According to GGA-PBEsol, In<sub>2</sub>AsSb (#156) has an a of 4.449 Å, a c-axis length of 7.325 Å, a density of 5.637 g/cm^3, an average distance from each atom to its closest neighbor of 2.689 Å and a mean As–neighbor distance (4 nearest neighbors) of 2.680 Å.

According to MACE-MPA-0 (machine-learned potential), a neutral Cd-on-Zn antisite (site 2 of 2) in magnesium cadmium zinc oxide Mg<sub>2</sub>CdZnO<sub>4</sub> (#8) (32-atom cell, from the pure elements) has a defect formation enthalpy ΔH<sub>f</sub> of 0.77 eV.

According to r²SCAN, the (10-10) surface of InGa5P3As3 (P31m) (6.0 Å film) (remark: doubtful: it includes the strain energy of another functional's geometry) has a γ<sub>surf</sub> of 0.68 J/m^2.

At the PET-OMAD-S+D3(BJ) (machine-learned potential) level, the indium gallium selenide InGa<sub>3</sub>Se<sub>4</sub> (#11) shows a formation enthalpy of -0.48 eV atom⁻¹.

At the WC level, Li2AuAlAs2 (R3m) shows an electronic density of states near the Fermi level (within about 0.4 eV) of 0.110 states/eV per atom.

According to LDA, a 2D sheet of orthorhombic GeS (#62) (2 layers) has a VBM depth below vacuum of 5.14 eV. In the lab, GeS (orthorhombic layered, Pnma) shows an ionisation energy of 5.74 eV (XPS).

According to PBEsol+D3, a neutral vacancy on the S sublattice in tetragonal SiS<sub>2</sub> (24-atom cell, Si-rich) (remark: doubtful: it includes the strain energy of another functional's geometry) has a defect formation enthalpy ΔH<sub>f</sub> of 1.38 eV.

At the r²SCAN level, B1 SrS shows a computed widest band gap in the vicinity of the Fermi level of 2.904 eV and a computed occupied-unoccupied gap of 2.904 eV. Experimentally, it has a band gap of 4.1 eV (298 K).

According to LDA, the indium gallium aluminum arsenide In<sub>2</sub>GaAl<sub>2</sub>As<sub>5</sub> (#160) has a computed bandgap of 0.00 eV.

According to SevenNet-0 (machine-learned potential), the (110) surface plane of iron cobalt nickel boride FeCoNi<sub>2</sub>B<sub>2</sub> (#42) (5.4 Å film) has a γ<sub>surf</sub> of 2.32 J/m^2.

According to GGA-PBEsol, a neutral vacancy on the Mg sublattice (site 1 of 2) in Mg<sub>4</sub>GeSiO<sub>8</sub> (#156) (28-atom cell) has an average nearest-neighbor outward relaxation at the defect site of 0.136 Å and a maximum change in position of a host atom of 0.163 Å.

At the GGA-PBEsol level, Pb2ZrNbO6 (Fm-3m) shows an electronic density of states near the Fermi level (within about 0.4 eV) of 0.363 states/eV per atom, a maximum zone-centre vibrational frequency of the computational cell of 791.0 1/cm, an isotropic shear modulus μ (Hill approximation) of 53.99 GPa, a VRH-averaged elastic modulus E of 147.1 GPa, an isotropic Poisson ratio (VRH) of 0.362 and a longitudinal sound speed in the polycrystalline material of 5.510 km s⁻¹.

At the r2SCAN+D3(BJ) level, HfSnTeS<sub>3</sub> (#6) shows a mean S–neighbor distance (3 nearest neighbors) of 2.571 Å and a mean Te–neighbor distance (3 nearest neighbors) of 2.918 Å.

At the LDA level, the (010) surface plane of Nb-W compound NbW<sub>2</sub> (#69) (9.1 Å film) shows an electronic density of states near the Fermi level (within about 0.2 eV) of 0.847 states/eV per atom.

At the GGA-PBE level, Ca<sub>4</sub>PAsI<sub>2</sub> (#12) (remark: without LO-TO splitting) shows a highest optical phonon frequency at Γ of 259 1/cm.

According to LDA, CsCl-type ScRu has an electronic density of states near the Fermi level (within about 0.4 eV) of 0.840 states/eV per atom.